Calculated properties

## Ti<sub>3</sub>Ir<sub>2</sub>Pt (P4/mmm), biaxially strained by -2.4% in the (001) plane
hybrid DFT (HSE06) results
density of states N(E) averaged over approximately E<sub>F</sub> ± 0.2 eV: 0.596 states/eV per atom
strain energy E<sub>s</sub>: 22.92 meV atom⁻¹
average in-plane stress (tensile positive): -10.64 GPa

## MgVGe (P4/nmm)
r²SCAN+D3(BJ)-ATM results
density of states N(E) averaged over approximately E<sub>F</sub> ± 0.2 eV: 0.491 states/eV per atom

## Al2Ni3In (R-3m)
DFT-LDA results
density of states N(E) averaged over approximately E<sub>F</sub> ± 0.2 eV: 0.484 states/eV per atom

## manganese aluminum boride MAB phase (Cmmm)
DFT (PBEsol) results
density of states N(E) averaged over approximately E<sub>F</sub> ± 0.2 eV: 0.538 states/eV per atom
spin polarization near the Fermi level: 19.30 %
largest atomic spin magnetic moment: 0.351 Bohr magnetons
measured: ordered moment 0.71 μB (for Mn, at 1.6 K, by neutron diffraction)

## Hf<sub>6</sub>NiAl<sub>2</sub> (P-62m)
optB86b-vdW results
density of states N(E) averaged over approximately E<sub>F</sub> ± 0.2 eV: 1.008 states/eV per atom

## TaIrGe (P-62m), in the unit cell of TaNiGe
DFT (PBEsol) results
density of states N(E) averaged over approximately E<sub>F</sub> ± 0.2 eV: 0.779 states/eV per atom

## Ti4AgZn (P4/mmm)
TPSS results
density of states N(E) averaged over approximately E<sub>F</sub> ± 0.2 eV: 0.743 states/eV per atom

## rhombohedral bismuth
DFT-LDA results
density of states N(E) averaged over approximately E<sub>F</sub> ± 0.2 eV: 0.104 states/eV per atom

## MoNbAl<sub>6</sub> (Cmmm)
WC results
density of states N(E) averaged over approximately E<sub>F</sub> ± 0.2 eV: 0.401 states/eV per atom

## LaInGaSn (Pmmm)
SCAN+rVV10 results
density of states N(E) averaged over approximately E<sub>F</sub> ± 0.2 eV: 0.459 states/eV per atom

## Si (P-62m)
DFT (PBEsol) results
density of states N(E) averaged over approximately E<sub>F</sub> ± 0.2 eV: 0.452 states/eV per atom

## FeCo2Ga (Fm-3m), +1.5% uniaxial strain along [111], other dimensions held
hybrid DFT (HSE06) results
density of states N(E) averaged over approximately E<sub>F</sub> ± 0.2 eV: 0.616 states/eV per atom
spin polarization near the Fermi level: -61.78 %
largest atomic spin magnetic moment: 3.269 Bohr magnetons
strain energy E<sub>s</sub>: 2.346 meV atom⁻¹
uniaxial stress (tension positive): 3.864 GPa

## Fe<sub>6</sub>ZnGe (P4/mmm), biaxially strained by -0.8% in the (001) plane
DFT-LDA results
density of states N(E) averaged over approximately E<sub>F</sub> ± 0.2 eV: 0.699 states/eV per atom
spin polarization near the Fermi level: -1.52 %
largest atomic spin magnetic moment: 2.330 Bohr magnetons

## Al (P6/mmm)
r²SCAN-L results
density of states N(E) averaged over approximately E<sub>F</sub> ± 0.2 eV: 0.407 states/eV per atom
mean carrier speed at the Fermi energy: 14.26 10⁵ m/s

## YZrIr2Al (I-4m2), +2.4% uniaxial strain along [001], other dimensions held
HSEsol+SOC results
density of states N(E) averaged over approximately E<sub>F</sub> ± 0.2 eV: 0.471 states/eV per atom
strain energy E<sub>s</sub>: 8.604 meV atom⁻¹
uniaxial stress (tension positive): 5.916 GPa

## Ta<sub>2</sub>Cu (I4/mmm), in the unit cell of Ta<sub>2</sub>Pt
HSE12s results
density of states N(E) averaged over approximately E<sub>F</sub> ± 0.2 eV: 0.792 states/eV per atom
mean carrier speed at the Fermi energy: 4.663 10⁵ m/s

## AgGeBi (P3m1), in the unit cell of AuGeBi
DFT (r2SCAN) results
density of states N(E) averaged over approximately E<sub>F</sub> ± 0.2 eV: 0.396 states/eV per atom
mean carrier speed at the Fermi energy: 9.296 10⁵ m/s

## AgTlGeH<sub>6</sub> (P312)
r²SCAN+SOC results
density of states N(E) averaged over approximately E<sub>F</sub> ± 0.2 eV: 0.075 states/eV per atom

## PdNiGaAl (P4mm)
DFT (r2SCAN) results
density of states N(E) averaged over approximately E<sub>F</sub> ± 0.2 eV: 0.349 states/eV per atom
mean carrier speed at the Fermi energy: 7.985 10⁵ m/s
Drude ħω_p (rms average over x, y and z): 7.304 eV
ħω_p,ab: 7.387 eV
ħω_p,c: 7.137 eV
(ρλ)_avg over directions: 8.181 10⁻¹⁶ Ω m²

## ZrAl (Cmcm), on the lattice of ZrSi
hybrid DFT (HSE06) results
density of states N(E) averaged over approximately E<sub>F</sub> ± 0.2 eV: 0.517 states/eV per atom

## Ir<sub>2</sub>Ru (Immm)
HISS+SOC results
density of states N(E) averaged over approximately E<sub>F</sub> ± 0.2 eV: 0.640 states/eV per atom
mean carrier speed at the Fermi energy: 6.681 10⁵ m/s

## MoRuIrO<sub>6</sub> (P3m1)
DFT (r2SCAN) results
density of states N(E) averaged over approximately E<sub>F</sub> ± 0.2 eV: 0.252 states/eV per atom
spin polarization near the Fermi level: 8.91 %
largest atomic spin magnetic moment: 1.369 Bohr magnetons

## Ti<sub>4</sub>C<sub>2</sub>AsSe (P-6m2)
PBEsol+SOC results
density of states N(E) averaged over approximately E<sub>F</sub> ± 0.2 eV: 0.469 states/eV per atom

## Co<sub>2</sub>HfSi<sub>2</sub> (I4/mmm), under biaxial strain of +2% in the (110) plane, other dimensions fixed
WC results
density of states N(E) averaged over approximately E<sub>F</sub> ± 0.2 eV: 0.527 states/eV per atom

## Sc3TiIr4 (P4/mmm)
SOGGA results
density of states N(E) averaged over approximately E<sub>F</sub> ± 0.2 eV: 0.441 states/eV per atom

## RhCoPd2As2 (P-4m2)
r²SCAN+rVV10 results
density of states N(E) averaged over approximately E<sub>F</sub> ± 0.2 eV: 0.167 states/eV per atom

## La3CoSn (Pm-3m)
optB86b-vdW+U results
density of states N(E) averaged over approximately E<sub>F</sub> ± 0.2 eV: 0.781 states/eV per atom

## MgPt<sub>5</sub> (Cmmm), -0.75% axial strain in the [100] direction
mBEEF results
density of states N(E) averaged over approximately E<sub>F</sub> ± 0.2 eV: 0.756 states/eV per atom

## Cu<sub>6</sub>Ga<sub>2</sub>N (Fm-3m)
r²SCAN-L results
remark: doubtful
density of states N(E) averaged over approximately E<sub>F</sub> ± 0.2 eV: 0.403 states/eV per atom

## MnGa (P213)
DFT (r2SCAN) results
density of states N(E) averaged over approximately E<sub>F</sub> ± 0.2 eV: 0.554 states/eV per atom
spin polarization near the Fermi level: -69.19 %
largest atomic spin magnetic moment: 3.396 Bohr magnetons

## WCu (P63/mmc), on the lattice of NbCu
HISS results
density of states N(E) averaged over approximately E<sub>F</sub> ± 0.2 eV: 0.924 states/eV per atom
mean carrier speed at the Fermi energy: 3.352 10⁵ m/s

## AgAl<sub>3</sub> (P4/nmm)
r²SCAN-L results
remark: doubtful: the k-mesh, or the interpolation on it, may be too coarse
density of states N(E) averaged over approximately E<sub>F</sub> ± 0.2 eV: 0.308 states/eV per atom